{"formula": "monoclinic NiGa2MoO6", "sg": "C2/c", "xc": "r²SCAN+U", "Ga NQCC (absolute value) [MHz]": 17.9, "Ga NQR frequency ν_NQR (highest line) [MHz]": 9.12, "molybdenum electric field gradient (V_zz) [×10²¹ V/m²]": 14.5, "asymmetry parameter η of the Mo EFG tensor": 0.47, "Mo NQCC (absolute value) [MHz]": 7.71, "Mo NQR frequency ν_NQR (highest line) [MHz]": 2.23}
{"formula": "Ca2MoO4", "sg": "Pbca", "xc": "r²SCAN+U", "mean Ca Bader volume [Å^3]": 12.1, "mean Mo Bader volume [Å^3]": 10.4, "mean O Bader volume [Å^3]": 14.5}
{"formula": "MgPt5Sb", "sg": "P4/mmm", "xc": "r2SCAN meta-GGA", "ε_2 at 0.5 eV excluding the intraband (Drude) term": 28, "ε_2 at 0.75 eV excluding the intraband (Drude) term": 26, "ε_2 at 1 eV excluding the intraband (Drude) term": 45, "ε_2 at 1.25 eV excluding the intraband (Drude) term": 53, "ε_2 at 1.5 eV excluding the intraband (Drude) term": 45, "ε_2 at 2 eV excluding the intraband (Drude) term": 34}
{"formula": "trigonal Pd2CuAl3", "sg": "P-3m1", "xc": "r2SCAN meta-GGA", "V/N [Å^3/atom]": 13.8}
{"formula": "Ca2CrN3", "sg": "P-1", "xc": "r2SCAN meta-GGA", "B/G ratio": 2.01, "speed of longitudinal sound waves [km s⁻¹]": 7.16, "transverse sound velocity [km s⁻¹]": 3.91, "Debye velocity [km s⁻¹]": 4.36, "Θ_D [K]": 545, "minimum phonon thermal conductivity [W m⁻¹ K⁻¹]": 1.5}
{"formula": "orthorhombic Mg2ZrZn4", "sg": "Immm", "xc": "r2SCAN meta-GGA", "λ at the reflectance dip [nm]": 510, "R_min at the reflectivity dip [%]": 57}
{"formula": "rhombohedral Rb4NpPu3O8", "sg": "R-3m", "xc": "r2SCAN meta-GGA", "ab-plane hole mass [m_0]": 11}
{"formula": "Ag2MgSnSe4", "sg": "I-42m", "xc": "r²SCAN+rVV10 shifted to the HSE06 gap", "n_∞": 2.66, "electronic part of the relative permittivity (ε_el)": 7.05, "refractive index at 589 nm": 2.86, "birefringence in the long-wavelength limit": 0.092, "Δn(589 nm)": 0.275, "direct absorption onset at α = 1 μm⁻¹ [eV]": 1.04}
{"formula": "hexagonal NaZn4Sb3", "sg": "P6_3/mmc", "xc": "r2SCAN meta-GGA", "V/N [Å^3/atom]": 24.8, "measured": "volume = 24.94 Å³/atom (295 K, diffraction)"}
{"formula": "monoclinic NaInGe2O6", "sg": "C2/c", "xc": "r2SCAN meta-GGA", "mean net atomic charge of Na from Bader analysis [e]": 0.88, "mean net atomic charge of In from Bader analysis [e]": 2.03, "mean net atomic charge of Ge from Bader analysis [e]": 2.45, "mean net atomic charge of O from Bader analysis [e]": -1.30}
{"formula": "monoclinic CsBiPdF6", "sg": "Cm", "xc": "r2SCAN meta-GGA", "m_e*[010] [m_0]": 0.78, "effective mass of electrons along the crystallographic a axis [m_0]": 0.99, "electron effective mass along c [m_0]": 14}
{"formula": "rhombohedral AuInO2", "sg": "R-3m", "xc": "r2SCAN meta-GGA", "VB1–VB2 splitting [eV]": 0.88}
{"formula": "hexagonal Y3IrAl3Sn2", "sg": "P-62m", "xc": "r2SCAN meta-GGA", "ε_2 at 3 eV excluding the intraband (Drude) term": 18, "ε_2 at 5 eV excluding the intraband (Drude) term": 8.5}
{"formula": "hexagonal SrPd5", "sg": "P6/mmm", "xc": "r2SCAN meta-GGA", "remark": "metallic, and in good metals electrons carry most of the heat", "electron thermal conductivity k_e at 300 K (WF law) [W m⁻¹ K⁻¹]": 36, "B/G ratio": 2.47, "speed of longitudinal sound waves [km s⁻¹]": 4.49, "transverse sound velocity [km s⁻¹]": 2.30, "Debye velocity [km s⁻¹]": 2.58, "Θ_D [K]": 290, "minimum phonon thermal conductivity [W m⁻¹ K⁻¹]": 0.72}
{"formula": "rhombohedral CaAg4Zn2Al", "sg": "R-3m", "xc": "r2SCAN meta-GGA", "ω_p [eV]": 6.83, "root-mean-square Fermi velocity [×10⁵ m/s]": 10.6, "product of electrical resistivity ρ and carrier mean free path λ [×10⁻¹⁶ Ω m²]": 11.5, "ħω_p,min [eV]": 5.92, "maximum plasma frequency [eV]": 7.25, "resistivity–mean free path product along the best axis [×10⁻¹⁶ Ω m²]": 10.3}
{"formula": "LaCrO4F", "sg": "C2/m", "xc": "r²SCAN + SOC", "r2SCAN+SOC band gap [eV]": 2.81}
{"formula": "baddeleyite-type TiO2", "sg": "P2_1/c", "xc": "r2SCAN meta-GGA", "B/G ratio": 1.89, "speed of longitudinal sound waves [km s⁻¹]": 8.34, "transverse sound velocity [km s⁻¹]": 4.64, "Debye velocity [km s⁻¹]": 5.17, "Θ_D [K]": 723, "minimum phonon thermal conductivity [W m⁻¹ K⁻¹]": 2.2, "measured": "TiO2 (P42/mnm): longitudinal speed of sound = 9.26 km/s (Voigt-Reuss-Hill average of measured elastic constants); TiO2 (rutile, P42/mnm): transverse speed of sound = 5.137 km/s (single crystal, 298 K, Hill average from single-crystal constants, ultrasonic pulse); TiO2 (tetragonal): Debye temperature = 760 K (single crystal)"}
{"formula": "orthorhombic Y7Mg2Co2", "sg": "Imm2", "xc": "r2SCAN meta-GGA", "mean Y Bader volume [Å^3]": 23.4, "mean Mg Bader volume [Å^3]": 35.5, "mean Co Bader volume [Å^3]": 33.5}
{"formula": "orthorhombic YPd4P2", "sg": "Cmmm", "xc": "r2SCAN meta-GGA", "density of states at the Fermi level [per eV per atom]": 0.36}
{"formula": "tetragonal MgMn2Au4Al", "sg": "P4/mmm", "xc": "r2SCAN meta-GGA", "Al NQCC (absolute value) [MHz]": 0.976, "Al NQR frequency ν_NQR (highest line) [MHz]": 0.293}
{"formula": "trigonal PdPtAl3", "sg": "P3m1", "xc": "r2SCAN meta-GGA", "bare conduction-electron plasma energy E_p [eV]": 5.59, "minimum Drude plasma frequency over polarization directions [eV]": 4.47, "energy of the lowest plasmon mode [eV]": 17.34, "solar absorptance α_s (opaque) [%]": 46, "T_vis of a 10 nm film [%]": 28, "hyperbolic spectral bandwidth Δ(ħω) [eV]": 0.00}
{"formula": "triclinic C35H38O5", "sg": "P1", "xc": "HSE06 hybrid DFT", "calculated bandgap energy [eV]": 5.01}
{"formula": "RbNaRhCl6", "sg": "P312", "xc": "HSE06 hybrid DFT", "calculated bandgap energy [eV]": 1.35}
{"formula": "monoclinic LaFe4Cm3O12", "sg": "Pm", "xc": "r²SCAN+U shifted to the HSE06 gap", "direct absorption onset at α = 1 μm⁻¹ [eV]": 3.67, "calculated onset energy in excess of the band gap E_g [eV]": 0.03, "direct absorption onset at α = 10 μm⁻¹ [eV]": 3.84, "absorption coefficient at 589 nm from direct transitions [per μm]": 0.00, "ideal solar cell efficiency η (thickness L = 0.5 μm, direct absorption) [%]": 0.7}